Simulation summary

PET-OMAD-S (machine-learned potential) gives Ga2 La1 Ni1 (Cmmm) (at 9 GPa) a volume of 17.5 Å³ per atom.

r2SCAN meta-GGA predicts that O3 W1 (P4/nmm) has a volume of 13.9 Å³ per atom. When O3 W1 (P4/nmm) is measured, the volume is 13.83 Å³/atom (diffraction).

GGA-PBEsol predicts that B20 MnSi has a volume of 11.2 Å³ per atom. In experiments on it, the volume is 11.82 Å³/atom (diffraction).

GGA-PBE predicts that orthorhombic BaTiO3 has a volume of 13.5 Å³ per atom. As measured, it has a volume of 12.87 Å³/atom (diffraction).

DFT-LDA predicts that Cu2 Se1 Te1 (P-6m2) (-0.8% uniaxial strain along [0001]) has a volume of 18.0 Å³ per atom.

PET-MAD-S 1.6 (machine-learned potential) predicts that Al8 Co2 Fe1 Pt1 (P4/mmm) (at 4 GPa) has a volume of 15.0 Å³ per atom.

PBE+D3(BJ) predicts that trigonal Te (P3121) (-1.5% biaxial strain in the (0001) plane) has a volume of 31.2 Å³ per atom. As measured, unstrained Te (P3121) has a volume of 33.99 Å³/atom (diffraction).

bond-order (force field) predicts that Cd1 Te2 Zn1 (P3m1) (+1.5% biaxial strain in the (0001) plane) has a volume of 31.3 Å³ per atom.

PBE+D3(BJ) gives Sn3S4Se2 (Cm) a volume of 23.6 Å³ per atom.

GGA-PBEsol predicts that Ge1 Si11 (Pmm2) has a volume of 20.3 Å³ per atom.

PET-OMAD-S (machine-learned potential) gives Ga4 P1 Sb3 (P-43m) a volume of 26.2 Å³ per atom.

GGA-PBE predicts that Al2 In1 N4 Y1 (P-42m) has a volume of 13.7 Å³ per atom.

GGA-PBEsol predicts that Br3 Cs1 Hg1 (Pm-3m) (-2% uniaxial strain along [111]) has a volume of 34.0 Å³ per atom. In experiments on unstrained Br3 Cs1 Hg1 (Pm-3m), the volume is 38.42 Å³/atom (diffraction).

MACE-MPA-0 (machine-learned potential) predicts that Al1 Ga2 In1 O6 (Cm) (-2% uniaxial strain along [001]) has a volume of 11.4 Å³ per atom.

EAM (force field) predicts that Mo2 Ni9 Ti1 (R3m) has a volume of 12.0 Å³ per atom.

GGA-PBEsol predicts that Al1 Ga1 In1 O6 Y1 (R3) (+0.5% biaxial strain in the (0001) plane) has a volume of 10.7 Å³ per atom.

MACE-MPA-0 (machine-learned potential) predicts that Au1 Na1 O2 (C2/m) has a volume of 14.3 Å³ per atom.

DFT-LDA gives 1T-PtSe2 (-3% biaxial strain in the (0001) plane) a volume of 18.9 Å³ per atom. In experiments on unstrained PtSe2 (P-3m1), the volume is 20.18 Å³/atom (diffraction).

PET-OMAD-S (machine-learned potential) gives BaScAg2Sb4 (P4mm) a volume of 25.4 Å³ per atom.

GGA-PBEsol predicts that As5 Ga8 P3 (P2) has a volume of 21.6 Å³ per atom.

PET-MAD-S 1.6 (machine-learned potential) gives Co3 Ge2 Pt1 Si2 (Pm) (at 3 GPa) a volume of 12.8 Å³ per atom.

rev-vdW-DF2 gives NbWS2Se2 (P3m1) a volume of 19.9 Å³ per atom.

rev-vdW-DF2 gives Al1 As4 Ga3 (P3m1) (+3.6% uniaxial strain along [0001]) a volume of 24.4 Å³ per atom.

r2SCAN meta-GGA gives γ-TiAl (P4/mmm) a volume of 16.1 Å³ per atom.

PET-OMAD-S (machine-learned potential) gives K3OCl (Pm-3m) a volume of 26.9 Å³ per atom.

DFT-LDA predicts that cubic PbHfO3 has a volume of 13.6 Å³ per atom. When PbHfO3 (Pbam) is measured, the volume is 13.97 Å³/atom (diffraction).

DFT-LDA predicts that As2 Ga1 In1 (P3m1) has a volume of 24.7 Å³ per atom.

r2SCAN meta-GGA gives blue gold (AuIn2) a volume of 23.6 Å³ per atom. Experiment gives it a volume of 22.91 Å³/atom (diffraction).

r²SCAN+D3(BJ) predicts that Se1 Te3 W2 (P-3m1) (at 4 GPa) has a volume of 22.4 Å³ per atom.

GGA-PBEsol gives Hf2 O8 Ti1 Zr1 (Pmm2) (at 1.5 GPa) a volume of 10.6 Å³ per atom.

GGA-PBE predicts that B8 Fe1 W1 (C2/m) has a volume of 8.0 Å³ per atom.

PET-OMAD-S (machine-learned potential) gives Pb1 Se1 Sn1 Te1 (R3m) (at 1 GPa) a volume of 29.1 Å³ per atom.